Computed values

crystal	space group	case	expt.	theory	remark	result
AlCoRuTa	P4mm, No. 99	-	-	PET-OMat-S (machine-learned potential)	-	mean atomic volume 14.1 A^3/atom
ZnS	R3m, No. 160	+4.5% shear strain between [11-20] and [0001]	unstrained ZnS (hexagonal (C6v)): electron mass = 0.28 m_e (single crystal)	PBE	-	CBM effective mass 0.17 m₀
LiZnSb	P4/nmm	+1.5% biaxial strain in the (100) plane	-	MACE-MPA-0 (machine-learned potential)	-	mean atomic volume 21.4 A^3/atom
CuO	P42/mmc, No. 131	+3% biaxial strain in the (001) plane	-	PBE+D3(BJ)	-	DOS within ~0.2 eV of E_F 0.550 states/eV per atom; average band velocity magnitude at E_F 3.023 10⁵ m/s
HfZrO4	Pc	-1.5% biaxial strain in the (001) plane	-	BLYP	-	reciprocal of the direction-averaged inverse hole effective mass 2.012 m₀
Ti3Hf2C5	R-3m, No. 166	+1% biaxial strain in the (0001) plane	-	PBE	-	DOS within ~0.2 eV of E_F 0.160 states/eV per atom; total energy per atom referenced to zero strain 3.541 meV per atom; average in-plane normal stress (+ tensile, − compressive) 5.024 GPa
RuMo	P-6m2, No. 187	-3.6% biaxial strain in the (0001) plane, other dimensions held	-	PBEsol	without LO-TO splitting	maximum zone-center phonon frequency (no LO-TO splitting) 202 cm⁻¹
AlGaIn4N6	P3m1, No. 156	+2% uniaxial strain along [11-20], other dimensions held	-	LDA	-	calculated smallest direct gap 0.292 eV
Zn3CdO4	Imm2, No. 44	-	-	SevenNet-0 (machine-learned potential)	-	formation energy from the elements -1.26 eV/atom
Al8CuAg3	C222, No. 21	+1.6% biaxial strain in the (001) plane	-	r²SCAN	-	DOS within ~0.4 eV of E_F 0.313 states/eV per atom; average in-plane normal stress (+ tensile, − compressive) 2.039 GPa
MnCrPGe	Cm, No. 8	-3% uniaxial strain along [100]	-	MACE-MPA-0 (machine-learned potential)	doubtful: it relaxed to a cell whose proportions differ from the given one's by over 8%	total energy per atom referenced to zero strain 3.120 meV per atom; uniaxial stress (tension positive) -2.665 GPa
MoW2S3Se3	-	sheet, +2.4% uniaxial strain in its plane, at right angles to a shortest lattice vector	-	HSE06@PBE	-	calculated smallest direct gap 2.218 eV
SnSSe	P63mc, No. 186	+0.8% biaxial strain in the (0001) plane	-	PBE+D3(BJ)	doubtful	static dielectric constant 18.8
Al3GaN4	P3m1, No. 156	-1.5% biaxial strain in the (0001) plane	-	PBEsol	without LO-TO splitting	maximum zone-center phonon frequency (no LO-TO splitting) 823 cm⁻¹
AlSc3O6	R3, No. 146	-	-	LDA	doubtful	reciprocal of the direction-averaged inverse hole effective mass 1.341 m₀
MnRh2NiAl4	Cmmm	-	-	RPBE	doubtful: it includes the strain energy of another functional's geometry	formation energy from the elements -0.73 eV/atom
ZnCdSSe	P3m1, No. 156	+2% biaxial strain in the (0001) plane	-	PBE	-	strain perpendicular to the (0001) plane -1.313 %
AlB2As3	P-6m2, No. 187	at 0.5 GPa	-	LDA	-	DOS within ~0.4 eV of E_F 0.263 states/eV per atom
Nb4VSe8	P63/mmc	-	-	LDA	-	total magnetic moment per atom 0.13 μB per atom
Ga2NAs	P3m1, No. 156	+2.4% biaxial strain in the (0001) plane	-	revPBE	-	DOS within ~0.2 eV of E_F 0.133 states/eV per atom
HgZn7SeTe7	Pm	+2% uniaxial strain along [001]	-	Stillinger-Weber (force field)	-	total energy per atom referenced to zero strain 2.385 meV per atom; uniaxial stress (tension positive) 1.374 GPa
SnTe2	Fd-3m	+3% biaxial strain in the (001) plane, other dimensions held	-	LDA	-	calculated bandgap 0.00 eV
AlYO3	R32, No. 155	-	-	MACE-MPA-0+D3(BJ) (machine-learned potential)	without LO-TO splitting	maximum zone-center phonon frequency (no LO-TO splitting) 692 cm⁻¹
ZnHg2Te3	Imm2, No. 44	-2.25% uniaxial strain along [100]	-	r²SCAN	-	total energy per atom referenced to zero strain 2.465 meV per atom; uniaxial stress (tension positive) -1.072 GPa
Al3In2P2As3	R3m, No. 160	-	-	MACE-MPA-0+D3(BJ) (machine-learned potential)	-	Voigt–Reuss–Hill shear modulus 30.06 GPa; Hill-averaged Young's modulus 79.81 GPa; C11 130.9 GPa; C12 57.14 GPa; C13 45.33 GPa; C33 137.0 GPa
orthorhombic PVO4	Cmcm, No. 63	spins alternating (001) planes	-	PBE	-	total magnetic moment per atom 0.00 μB per atom
InAl3N4	P3m1	-0.5% biaxial strain in the (0001) plane	-	PBEsol	-	calculated smallest direct gap 1.342 eV
rock-salt CaS	Fm-3m	at 0.5 GPa	CaS (Fm-3m) at ambient pressure: highest zone-centre phonon = 229 cm⁻¹ (single crystal, infrared reflection)	SevenNet-0 (machine-learned potential)	without LO-TO splitting	maximum zone-center phonon frequency (no LO-TO splitting) 204 cm⁻¹
Ge2Si3	R3m, No. 160	+1% biaxial strain in the (0001) plane	-	Tersoff (force field)	-	total energy per atom referenced to zero strain 2.632 meV per atom; average in-plane normal stress (+ tensile, − compressive) 1.974 GPa
Pd2FeMn	P4/mmm, No. 123	-	-	PET-OMat-S (machine-learned potential)	not the ground state; without LO-TO splitting	maximum zone-center phonon frequency (no LO-TO splitting) 225 cm⁻¹
TiSiGeNbO8	I-4m2, No. 119	-	-	WC	-	DOS within ~0.4 eV of E_F 0.309 states/eV per atom; DOS spin polarization near E_F 65.92 %; largest on-site spin moment 0.567 Bohr magnetons
LuVGe4	F222	-	-	SevenNet-0 (machine-learned potential)	without LO-TO splitting	maximum zone-center phonon frequency (no LO-TO splitting) 214 cm⁻¹